crystal, symmetry, case, theory, theoretical band gap [eV], observed
monoclinic SrLaAgSe₃(010) slab, P2₁/m, 8.5 Å slab, HSE06, 2.47, -
TlSe-type thallium indium ditelluride(101) slab, I4/mcm, 8.1 Å slab, HSE06, 1.38, bulk TlInTe2 (I4/mcm): band gap 0.86 eV (indirect)
trigonal HfPt₂O₆(11-20) slab, P-31m, 10.4 Å slab, HSE06, 1.62, -
monoclinic ordered Hf₀.₅Ti₀.₅Se₂, P2/m, -, HSE06+D3(BJ), 0.47, -
cubic boron arsenide, F-43m, -, MGGAC, 1.76, "band gap 1.83 eV (zincblende, single crystal, UV-Vis transmission)"
tetragonal Ta₃Te₂, I4/mmm, -, r²SCAN+D3(BJ), 0.00, -
Ru5Ni3, P-6m2, "(11-20) surface, 5.3 Å film", PBEsol, 0.00, -
cubic ZrAuGa(110) slab, F-43m, 13.2 Å slab, HISS+SOC, 0.00, -
tetragonal Ba₂TeH₂, I4/mmm, -, vdW-DF3-opt2, 1.59, -
monoclinic ordered Cd₀.₅Zn₀.₅S(010) slab, Cm, 7.9 Å slab, HISS, 3.48, -
trigonal Cs₂ThI₆, P-3m1, -, HISS, 4.35, -
hexagonal AcAt₃(0001) slab, P6₃/m, 4.9 Å slab, HSE06, 4.02, -
triclinic Ni₈PdAuSn₂, P-1, -, PBEsol, 0.00, -
Ba3SrTaNbO9, P3m1, -, r²SCAN+rVV10, 3.61, -
Li3AlGa2O6, Cm, "(010) surface, 13.8 Å film", HSE06, 3.30, -
monoclinic Sc₆GeSe₂S₃, C2/m, -, HSE06, 0.00, -